Computed values

When sodium germanate (Cmc2_1) ((001)-plane biaxial strain: -3%) is calculated with PBEsol, the V/N is 13.6 A^3/atom. In experiments on unstrained Na2GeO3 (Cmc21), the volume is 13.83 Å³/atom (diffraction).

When ordered Sn0.5Ge0.25Si0.25 (R3m) (external pressure of 1 GPa) is calculated with PET-OMAD-S (machine-learned potential), the V/N is 27.2 A^3/atom.

When Mn4AuZn3 (P4/mmm) (uniaxial strain ∥ [100]: -0.5%) is calculated with PBE, the V/N is 14.5 A^3/atom.

We ran LDA on CrMnTe2 (P4/mmm) and found that its V/N is 20.7 A^3/atom.

We ran MACE-MPA-0+D3(BJ) (machine-learned potential) on GaScO3 (Cm) and found that its V/N is 11.9 A^3/atom.

We ran r2SCAN+rVV10 on SnO (Fm-3m) and found that its V/N is 16.2 A^3/atom. In the lab, SnO (P4/nmm) shows a volume of 17.48 Å³/atom (diffraction).

We ran PBE on Sr2ZrSnO6 (P4/mmm) and found that its V/N is 14.2 A^3/atom.

When WGePt (Amm2) is calculated with PBE, the V/N is 16.1 A^3/atom.

When CuPt-type In0.5Ga0.5P is calculated with GFN1-xTB (tight binding), the V/N is 24.1 A^3/atom.

When BiAsSe2Te (R3m) is calculated with PBE+D3(BJ), the V/N is 26.7 A^3/atom.

We ran PBEsol on ordered ZnS0.5Te0.5 (P3m1) and found that its V/N is 24.0 A^3/atom.

When cubic CsPbF3 (Pm-3m) (+0.75% biaxial strain in the (001) plane) is calculated with PBEsol, the V/N is 22.4 A^3/atom. Measurements on unstrained CsPbF3 (Pm-3m) find a volume of 22.12 Å³/atom (diffraction).